* Zr$_2$CoIrSb$_2$ [#6]: HSE06 hybrid DFT computed E$_g$ (direct) 1.56 eV, computed band gap with SOC 1.28 eV, computed direct band gap with SOC 1.44 eV
* C$_{12}$H$_{36}$Br$_8$N$_6$O$_2$Pd$_3$ [#2]: r2SCAN+rVV10 computed E$_g$ (direct) 1.83 eV
* MnIn$_2$AlSe$_6$ [#15]: HSE06 hybrid DFT computed E$_g$ (direct) 0.40 eV
* CsRbPdH$_2$ [#160]: HSE06 hybrid DFT computed E$_g$ (direct) 2.86 eV, computed band gap with SOC 2.66 eV
* CsCu2Cl3 [Cmcm]: r2SCAN+rVV10 computed E$_g$ (direct) 2.27 eV [lab value: CsCu2Cl3 (Cmcm): optical gap 4.33 eV (film, 90 K, optical absorption)]
* Fe(SeO$_3$)F [#14]: HSE06 hybrid DFT computed E$_g$ (direct) 3.76 eV
* PbErCuS$_3$ [#63]: r2SCAN meta-GGA (remark: 4f levels left out) computed E$_g$ (direct) 1.94 eV
* CuNiF4 [P21/c]: HSE06 hybrid DFT computed E$_g$ (direct) 4.49 eV
* double perovskite Sr$_2$CaReO$_6$: HSE06 hybrid DFT computed E$_g$ (direct) 1.08 eV
* ErAl3(BO3)4 [R32]: HSE06 hybrid DFT (remark: 4f levels left out) computed E$_g$ (direct) 7.64 eV
* Ag2HfAs2O6 [C2/m]: HSE06 hybrid DFT computed E$_g$ (direct) 3.91 eV, computed band gap with SOC 3.03 eV, computed direct band gap with SOC 3.91 eV
* Na3Bi2NpSe6 [C2/m]: r2SCAN+rVV10 computed E$_g$ (direct) 1.31 eV, computed band gap with SOC 0.55 eV
* InF4 [C2/m]: HSE06 hybrid DFT computed E$_g$ (direct) 6.51 eV, computed band gap with SOC 6.49 eV
* Ba2UVO6 [R-3m]: HSE06 hybrid DFT computed E$_g$ (direct) 2.81 eV
* Li$_3$ReH$_8$ [#121]: HSE06 hybrid DFT computed E$_g$ (direct) 3.94 eV, computed band gap with SOC 3.92 eV, computed direct band gap with SOC 3.92 eV
* B1 NaF: HSE06 hybrid DFT computed E$_g$ (direct) 8.64 eV, computed band gap with SOC 8.62 eV [lab value: band gap 11.5 eV, band gap 11.6 eV (NaCl structure)]
* Sn4GeSe6 [Cc]: HSE06 hybrid DFT computed E$_g$ (direct) 1.19 eV, computed band gap with SOC 1.06 eV, computed direct band gap with SOC 1.10 eV
* CuRe2O8 [P-1]: HSE06 hybrid DFT computed E$_g$ (direct) 3.73 eV, computed band gap with SOC 3.69 eV
* CsSmS$_2$ [#166]: HSE06 hybrid DFT (remark: 4f levels left out) computed E$_g$ (direct) 3.48 eV
* LaBi$_3$Mn$_8$O$_{20}$ [#6]: HSE06 hybrid DFT computed E$_g$ (direct) 2.58 eV, computed band gap with SOC 2.49 eV
* La$_4$Te$_3$S$_4$ [#12]: HSE06 hybrid DFT computed E$_g$ (direct) 2.48 eV, computed band gap with SOC 2.35 eV, computed direct band gap with SOC 2.40 eV
* delafossite LuAgO$_2$: HSE06 hybrid DFT computed E$_g$ (direct) 4.37 eV, computed band gap with SOC 3.44 eV
* KTlZrBr6 [P-31c]: r2SCAN+rVV10 computed E$_g$ (direct) 3.05 eV, computed band gap with SOC 2.95 eV
* K$_3$Na$_3$MnCl$_8$ [#166]: HSE06 hybrid DFT computed E$_g$ (direct) 5.28 eV
* AgAl(SO4)2 [C2/m]: HSE06 hybrid DFT computed E$_g$ (direct) 5.85 eV, computed band gap with SOC 5.52 eV
* CsLi$_2$BaCl$_5$ [#123]: HSE06 hybrid DFT computed E$_g$ (direct) 6.40 eV, computed band gap with SOC 6.35 eV
* C$_{13}$H$_{14}$ClN$_3$O$_3$ [#2]: r2SCAN+rVV10 computed E$_g$ (direct) 3.56 eV
* Na4PbO4 [P-1]: HSE06 hybrid DFT computed E$_g$ (direct) 2.82 eV, computed band gap with SOC 2.82 eV, computed direct band gap with SOC 2.82 eV
* Sr$_4$N$_2$BrCl [#166]: r2SCAN meta-GGA computed E$_g$ (direct) 2.25 eV
* Zr$_2$ON$_2$ [#1]: HSE06 hybrid DFT computed E$_g$ (direct) 3.00 eV, computed band gap with SOC 2.95 eV
* BaSrMgSe$_3$ [#62]: HSE06 hybrid DFT computed E$_g$ (direct) 3.03 eV, computed band gap with SOC 2.92 eV, computed direct band gap with SOC 2.92 eV
* hexagonal YMnO$_3$ [#185]: HSE06 hybrid DFT computed E$_g$ (direct) 2.59 eV [lab value: optical gap 1.35 eV (powder, absorption edge)]